DFT results

rev-vdW-DF2 run on 2H-tungsten diselenide [P63/mmc, No. 194] finished: lattice constant a = 3.298 Å, lattice constant c = 13.09 Å, density = 9.201 g/cm³, mean distance to the nearest neighbour = 2.538 Å [experiment: a = 3.282, c = 12.96 Å (2H hexagonal, quoted from earlier work), density 9 g/cm³ (hexagonal)]
r²SCAN run on In2GaAlSe6 [R3, No. 146], [0001] axis strained by +3%, remaining dimensions unchanged finished: energy relative to the unstrained cell = 7.311 meV/atom, uniaxial stress, positive in tension = 3.305 GPa
GW (G0W0@PBE) run on ordered Si0.5Ge0.5 [P-6m2, No. 187], +1.6% biaxial strain in (0001), no Poisson relaxation finished: theoretical band gap = 0.81 eV [experiment: Si0.5Ge0.5 (alloy, amorphous): optical gap 1.43 eV (film, hydrogenated a-Si,Ge:H, about 50 at.% Ge, magnetron sputtered, Tauc plot)]
r²SCAN run on WHfV2O8 [Cmmm, No. 65] (remark: doubtful: it includes the strain energy of another functional's geometry) finished: formation energy = -2.81 eV per atom
GGA-PBEsol run on CaMg2Bi2 [P-3m1, No. 164] finished: mean electron effective mass = 0.04 electron masses
GW (G0W0@PBE) run on WS2 [P63/mmc] finished: theoretical band gap = 1.39 eV [experiment: band gap 1.4 eV (2H, bulk, indirect)]
GGA-PBE run on CuGaTi2O6 [R3, No. 146] finished: bulk modulus = 168 GPa
r²SCAN run on Li2TaNbO6 [R3, No. 146] finished: theoretical smallest direct gap = 3.980 eV
optB86b-vdW run on ordered Sn0.25Si0.25Ge0.5 [Pm, No. 6], Pm ordered phase, 44% dissimilar pairs (remark: doubtful: it includes the strain energy of another functional's geometry) finished: energy relative to the Pm order with 56% unlike pairs = 17.17 meV/atom
GGA-PBEsol run on NbGeCSi [P3m1, No. 156] finished: density = 5.294 g/cm³, mean distance to the nearest neighbour = 2.080 Å, lattice constant a = 3.667 Å, lattice constant c = 5.538 Å, mean distance from the Nb site to its 3 nearest neighbours = 2.123 Å
GGA-PBEsol run on In2Ga2AlP5 [Cm, No. 8], +2% biaxial strain in (010), no Poisson relaxation finished: hole mass (harmonic mean over directions) = 0.193 m_e, energy relative to the unstrained cell = 9.645 meV/atom, mean in-plane stress, positive in tension = 3.439 GPa
GGA-PBE run on InGaN2 [Pmn21], -2% uniaxial strain along [010] finished: lattice constant a = 3.412 Å, lattice constant b = 5.827 Å, lattice constant c = 5.504 Å, density = 6.450 g/cm³, mean distance to the nearest neighbour = 2.005 Å, shortest distance from Ga to its first shell of neighbours = 1.936 Å